First-principles data

GGA-PBEsol predicts that wurtzite GaN containing 50 at.% scandium relative to total cations ((0001) growth plane, -1% biaxial strain, disorder represented by a single quasi-random Ga24Sc24N48 supercell) (remark: not checked against measurements) has an a-axis length of 3.347 Å and a unit-cell parameter c of 5.176 Å. GGA-PBEsol gives wurtzite GaN alloyed with Sr and Sn at 8.33% and 8.33% of the cation sites, respectively (stress-free, Ga40Sr4Sn4N48 SQS supercell, one configuration) (remark: not checked against measurements) an a-axis length of 3.273 Å and a unit-cell parameter c of 5.298 Å. r2SCAN+rVV10 predicts that Sc-doped layered hexagonal GaN (41.7% of cation sites, layers held flat) (on a wurtzite-phase (0001) template at +1% epitaxial strain, single quasirandom Ga28Sc20N48 supercell) (remark: not checked against measurements) has an a-axis length of 3.366 Å and a unit-cell parameter c of 4.710 Å. r²SCAN predicts that oxygen-deficient ferroelectric o-phase HfO2 (Pca2_1), uncompensated, O-site vacancy fraction 1.56% (variable-cell relaxation to zero stress, Hf32O63 supercell) (remark: not checked against measurements) has an a-axis length of 5.244 Å, a unit-cell parameter b of 5.029 Å and a unit-cell parameter c of 5.051 Å. GGA-PBEsol predicts that ZrCo3B2 (P6/mmm) (remark: the lattice has imaginary phonons at 295 K in one or more functionals) has a unit cell dimension a of 4.807 Å and a c-axis length of 3.0062 Å. Measurements on it find a = 4.863, c = 3.043 Å (diffraction). DFT-LDA gives anatase TiO2 with 2 In for Ti and 1 O vacancy in 12 formula units (lowest arrangement found, stress-free, space group P1, the ideal anatase cell's axes a ≤ b) (remark: not checked against measurements) a unit-cell dimension a of 3.736 Å, a b lattice parameter of 3.806 Å, a c-axis length of 9.912 Å, a V/f.u. of 35.23 Å^3 and a largest deviation of α, β or γ from 90° of 0.6 degrees. HSE predicts that vacancy-compensated ZrO2:Y (space group Pca21, 6.25 at.% Y on a cation basis, 1.56% of O sites empty, dopants filling neighboring cation planes ⊥ c in turn) (variable-cell relaxation to zero stress, Zr30Y2O63 supercell) (remark: not checked against measurements) has an a-axis length of 5.261 Å, a unit-cell parameter b of 5.079 Å and a unit-cell parameter c of 5.114 Å. HSE gives HfO2:Zr in the polar orthorhombic phase at 25% cation substitution, the dopants filling adjacent (010) cation planes in turn (variable-cell relaxation to zero stress, Hf24Zr8O64 supercell) an a-axis length of 5.250 Å, a unit-cell parameter b of 5.040 Å and a unit-cell parameter c of 5.067 Å. r2SCAN+rVV10 predicts that rock salt AlN with Ca on 8.33% of the cation sites and V on 4.17% of the cation sites (stress-free, one quasi-random Al42Ca4V2N48 cell) (remark: not checked against measurements) has an a-axis length of 4.123 Å. r²SCAN gives rock salt ScSe (Fm-3m) (remark: the lattice has imaginary phonons at 295 K in one or more functionals) a unit cell dimension a of 5.461 Å. In the lab, it shows a = 5.398 Å (NaCl type, 298 K). GGA-PBEsol predicts that BaZrO3 (perovskite, 8 f.u. cell, 4 Ca in place of Ba) (one special quasirandom structure relaxed to zero stress, space group Pm, pseudocubic a ≤ b ≤ c) (remark: not checked against measurements) has a unit-cell dimension a of 4.093 Å, a b lattice parameter of 4.095 Å, a c-axis length of 4.102 Å and a V/f.u. of 68.74 Å^3. DFT-LDA gives wurtzite AlN alloyed with Mg and W at 12.5% and 4.17% of the cation sites, respectively (stress-free, Al40Mg6W2N48 SQS supercell, one configuration) (remark: not checked against measurements) an a-axis length of 3.142 Å and a unit-cell parameter c of 4.957 Å.